{"compound": "orthorhombic Sc11Ni4Al9", "space_group": "Cmmm", "method": "DFT-r2SCAN", "E_form [eV per atom]": -0.57}
{"compound": "orthorhombic DyRu2B", "space_group": "Pnma", "system": "temperature: 600", "method": "DFT-r2SCAN", "Γ_4ph/Γ_total of heat-carrying phonons at 600 K (r2SCAN, BTE) [%]": 5.2, "Λ_50 at 600 K (phonon BTE, r2SCAN) [nm]": 14.7}
{"compound": "orthorhombic CdIn2GeN4(010) surface", "space_group": "Pmn2_1", "method": "DFT-r2SCAN", "surface energy [J/m2]": 1.44}
{"compound": "hexagonal Hf5Sn3B", "space_group": "P6_3/mcm", "method": "DFT-r2SCAN", "K_0 [GPa]": 125}
{"compound": "trigonal NiAuGe2", "space_group": "P-3m1", "method": "DFT-r2SCAN", "width of the energy window where the principal components of Re ε differ in sign [eV]": 0.00, "C*": 9, "CIELAB lightness": 83, "a*": 1, "b*": 9, "lowest principal plasma energy [eV]": 4.74}
{"compound": "monoclinic Gd2Mn2C3", "space_group": "C2/m", "method": "r²SCAN+DMFT at 600 K with a fixed double counting", "relative change in resistivity for a tenfold reduction in the assumed scattering rate [%]": 78}
{"compound": "orthorhombic Sc2BiTe", "space_group": "Pbcm", "method": "r²SCAN+rVV10", "K_0 [GPa]": 67}
{"compound": "orthorhombic ScTe5", "space_group": "Cmcm", "method": "r²SCAN+rVV10", "density ρ [g/cm³]": 5.63, "E_hull (compound itself excluded from the hull) [meV per atom]": 60, "cohesive energy per atom [eV per atom]": 3.33, "DOS at E_F [per eV per atom]": 0.26}
{"compound": "orthorhombic Mn5Co6Si", "space_group": "Immm", "method": "DFT-r2SCAN", "shear modulus of elasticity [GPa]": 129, "E-modulus [GPa]": 322}
{"compound": "delafossite CuGaO2", "observed": "band gap 2.55 eV (powder, optical absorption), density 6.034 g/cm³ (X-ray); CuGaO2 (Pna21): band gap 1.47 eV (powder, diffuse reflectance absorption edge)", "method": "r²SCANh", "calculated minimum direct band gap [eV]": 3.35, "calculated E_gap with SO coupling [eV]": 2.18, "density ρ [g/cm³]": 6.34, "E_hull (compound itself excluded from the hull) [meV per atom]": -20}
{"compound": "rhombohedral PdSnF6(11-23) surface", "space_group": "R-3", "method": "DFT-r2SCAN", "surface energy [J/m2]": 0.63}
{"compound": "tetragonal CaAg4Al8", "space_group": "I4/mmm", "method": "DFT-r2SCAN", "majority-minus-minority spin polarisation of the current [%]": 0.00, "lowest Drude plasma frequency in any crystal direction [eV]": 4.56, "highest Drude plasma frequency along any direction [eV]": 4.67, "ρλ product [10⁻¹⁶ Ω m²]": 19.4, "(ρλ)_min (best transport axis) [10⁻¹⁶ Ω m²]": 18.7, "ρλ along the worst axis [10⁻¹⁶ Ω m²]": 19.8}
{"compound": "monoclinic TiV2O4", "space_group": "C2/m", "system": "temperature: 300", "method": "Boltzmann equation in PET-OMat, on a structure that the potential relaxed and DFT didn't", "remark": "without scattering by spins", "average κ_L at room temperature (MLIP, BTE) [W/(m·K)]": 8.44, "largest eigenvalue of the κ_l tensor at room temperature (MLIP + BTE) [W/(m·K)]": 9.85, "lattice thermal conductivity along the least conductive direction at room temperature (BTE, machine-learned potential) [W/(m·K)]": 5.63, "κ_L,max/κ_L,min at room temperature (MLIP, BTE)": 1.75, "average isotopically pure lattice thermal conductivity at room temperature (BTE, machine-learning potential) [W/(m·K)]": 8.46, "phonon thermal conductivity along a at room temperature from the BTE with MLIP force constants [W/(m·K)]": 6.69}
{"compound": "tetragonal Li2BaGeS4", "space_group": "I-42m", "method": "DFT-HSE06", "ε_inf": 4.38, "min ω_opt(Γ) [cm⁻¹]": 91, "highest zone-centre phonon wavenumber with the longitudinal-optical (LO) correction [cm⁻¹]": 438}
{"compound": "FeSi-type ZrSb", "method": "DFT-r2SCAN", "density ρ [g/cm³]": 7.75, "E_hull (compound itself excluded from the hull) [meV per atom]": 9, "cohesive energy per atom [eV per atom]": 4.92, "DOS at E_F [per eV per atom]": 0.44}
{"compound": "orthorhombic Cr2Mo3O12", "space_group": "Pbcn", "method": "Meep, on r²SCAN+U with the gap of HSE06", "ER of the wire-grid polarizer (WGP) at 365 nm [dB]": 0.0, "wire-grid transmittance T at λ = 365 nm [%]": 96}
{"compound": "mitrofanovite Pt3Te4", "method": "Ziman's formula (on r²SCAN's electron-phonon coupling, with PBEsol's spin-orbit correction)", "d ln ρ_e-ph/dT at room temperature (r2SCAN, SOC-corrected where applicable) [% per K]": 0.348}
{"compound": "Ti3AlC", "space_group": "Pm-3m", "system": "no spin", "observed": "Ti3AlC (Pm-3m): shear modulus 83.4 GPa (powder), Young's modulus 208.9 GPa (powder)", "method": "DFT-r2SCAN", "shear modulus of elasticity [GPa]": 109, "E-modulus [GPa]": 267}
{"compound": "cubic BaHg", "space_group": "Pm-3m", "method": "DFT-r2SCAN", "density ρ [g/cm³]": 7.77, "E_hull (compound itself excluded from the hull) [meV per atom]": -46, "cohesive energy per atom [eV per atom]": 1.84, "DOS at E_F [per eV per atom]": 0.69}
{"compound": "tetragonal Hg3BeSe4", "space_group": "I-42m", "method": "HSEsol", "calculated minimum direct band gap [eV]": 0.75, "calculated E_gap with SO coupling [eV]": 0.63, "density ρ [g/cm³]": 7.75, "E_hull (compound itself excluded from the hull) [meV per atom]": 24}
{"compound": "hexagonal K3Bi", "space_group": "P6_3/mmc", "observed": "formation enthalpy -54.1 kcal/mol (Na3Bi type, 298 K)", "method": "r²SCAN+rVV10", "E_form [eV per atom]": -0.51}
{"compound": "WO3", "space_group": "P4/nmm", "observed": "WO3 (monoclinic, P21/c): formation enthalpy -842.7 kJ/mol (298 K)", "method": "DFT-HSE06", "E_form [eV per atom]": -2.12}
{"compound": "rhombohedral Ca2Rh3Ga", "space_group": "R-3m", "method": "DFT-r2SCAN", "width of the energy window where the principal components of Re ε differ in sign [eV]": 0.00, "C*": 6, "CIELAB lightness": 83.7, "a*": -3, "b*": 5, "lowest principal plasma energy [eV]": 3.69}
{"compound": "cubic ZnAl2Se4", "space_group": "Fd-3m", "method": "DFT-r2SCAN", "shear modulus of elasticity [GPa]": 39, "E-modulus [GPa]": 100}